First-principles data

| Crystal | Space group | System | measured | Method | Remark | Result |
|---|---|---|---|---|---|---|
| AgCsO | I4/mmm | relaxed from I4/mmm | volume = 26.96 Å³/atom (diffraction) | MACE-MPA-0 (machine-learned potential) | - | V/N 28 Å3/atom |
| VGaC2 | P3m1 | - | - | PBEsol | - | V/N 12 Å3/atom |
| rock-salt EuS | Fm-3m | uniaxially strained by -0.8% along [111] | unstrained EuS (Fm-3m): volume = 26.58 Å³/atom (diffraction) | PET-OMat-S (machine-learned potential) | - | V/N 25 Å3/atom |
| cubic InN | - | - | - | PW91 | - | Hill shear modulus 52.94 GPa; Young's modulus E in the Hill approximation 139.1 GPa; elastic stiffness constant C11 162.6 GPa; elastic stiffness constant C12 104.9 GPa; elastic stiffness constant C44 79.41 GPa; Poisson's ratio (Voigt–Reuss–Hill average) 0.313 |
| CuNiAl3 | P3m1 | - | - | SevenNet-0 (machine-learned potential) | - | elastic stiffness constant C44 29.39 GPa; Poisson's ratio (Voigt–Reuss–Hill average) 0.376; aggregate compressional wave velocity VP 6.065 km/s; transverse acoustic velocity vT in polycrystalline form 2.708 km/s; ΘD (elastic) 374.0 K |
| Sn3ZrS8 | R-3m | - | - | WC | - | theoretical bandgap energy 0.5 eV |
| fluorite-type CrH2 | - | - | - | PBE | not the ground state | enthalpy of formation 0.1 eV atom⁻¹ |
| Co6NbW | P-6m2 | - | - | PBEsol | - | theoretical bandgap energy 0.0 eV |
| SnSe2O6 | Pa-3 | - | - | AM05 | - | V/N 16 Å3/atom |
| Pb4Nb2O9 | P-3m1 | - | - | r2SCAN | - | theoretical bandgap energy 2.7 eV |
| L12 Ni3Fe | Pm-3m | - | - | MACE-MPA-0 (machine-learned potential) | - | B0 212 GPa |
| Cd2MgO3 | P-3m1 | -2% equibiaxial strain in (0001) | - | PBE | - | E(ε) − E(0) 7.552 meV atom⁻¹; average in-plane stress (tensile positive) -4.843 GPa |
| PbCdPtFe | P4mm | - | - | PBEsol | - | density 13.29 g/cm3; nearest-neighbor distance averaged over all atoms 2.812 Å; cell parameter a 3.336 Å; lattice parameter c 6.407 Å; average Pt-site bond length (14 nearest neighbors) 3.047 Å |
| Pd3Sn | P-6m2 | +2.4% biaxial strain in the (0001) plane, other dimensions held | - | LDA | - | mean Fermi speed 3.829 10⁵ m/s; E(ε) − E(0) 15.41 meV atom⁻¹; average in-plane stress (tensile positive) 6.055 GPa |
| WO3 | P4/nmm | - | WO3 (yellow, P21/c): formation enthalpy = -200.8 kcal/mol, or -2.177 eV/atom (298 K) | PBEsol | - | enthalpy of formation -2.2 eV atom⁻¹ |
| PtIr3 | Cmmm | uniaxially strained by +2.4% along [100] | - | PET-OMAD-S (machine-learned potential) | - | E(ε) − E(0) 10.97 meV atom⁻¹; σ_uniaxial (tensile > 0) 9.866 GPa |
| SnIn2CdSb4 | Cm | +1.5% equibiaxial strain in (001) | - | PBEsol | - | theoretical bandgap energy 0.0 eV |
| In | Im-3m | - | - | LDA | - | electronic density of states near the Fermi level (within about 0.2 eV) 0.472 states/eV per atom; mean Fermi speed 14.61 10⁵ m/s |
| GaSc2N3 | P3m1 | - | - | PBEsol | - | hole effective mass (harmonic mean over directions) 3.402 m₀ |
| VSr2InO6 | P4/mmm | - | - | PBE | - | V/N 13 Å3/atom |
| Pt3Zn3AlSn | Amm2 | - | - | PET-OMAD-S (machine-learned potential) | - | V/N 15 Å3/atom |
| Fe2Mn | Fmmm | [001], [100] shear strain component = +4.5% | - | AM05 | - | electronic density of states near the Fermi level (within about 0.2 eV) 1.188 states/eV per atom; mean Fermi speed 2.800 10⁵ m/s; spin polarisation of the electronic states near the Fermi level 49.72 %; maximum spin magnetic moment on a single atom 2.264 Bohr magnetons |
| PbRbI3 | Pm-3m | pressurized to 2 GPa | - | PBEsol | - | V/N 44 Å3/atom |
| CuInO | Aem2 | uniaxially strained by -1% along [100] | - | PBEsol | doubtful | σ_uniaxial (tensile > 0) -0.114 GPa |
| PbSi7C8 | P3m1 | - | - | PBEsol | - | enthalpy of formation 0.1 eV atom⁻¹ |
| NaSbBr4 | - | 2D sheet, constrained to the AgSbBr4 lattice | - | AM05 | - | electron effective mass m* 0.49 m₀ |
| YNbO4 | P-4m2 | - | - | PBEsol | - | enthalpy of formation -3.0 eV atom⁻¹ |
| Sn4InCuAu2 | P2/m | - | - | PBEsol | - | electronic density of states near the Fermi level (within about 0.2 eV) 0.408 states/eV per atom |
| B1 RbH | - | - | optical gap = 4.91 eV (at an unstated temperature, by optical transmission) | HSE06@PBE | - | theoretical bandgap energy 3.8 eV |
| InSc2N3 | C2/m | - | - | PBEsol | - | V/N 12 Å3/atom |
| PbSiCTe | R3m | - | - | r2SCAN+rVV10 | - | theoretical bandgap energy 0.4 eV |
| Ge2SbGaTe5 | P3m1 | -3% equibiaxial strain in (0001) | - | rev-vdW-DF2 | - | cell parameter a 4.069 Å; lattice parameter c 17.29 Å; density 6.528 g/cm3; nearest-neighbor distance averaged over all atoms 2.895 Å; shortest Ga–neighbor distance in the first coordination shell 2.742 Å; distance from gallium to the furthest atom in its first coordination sphere 3.076 Å |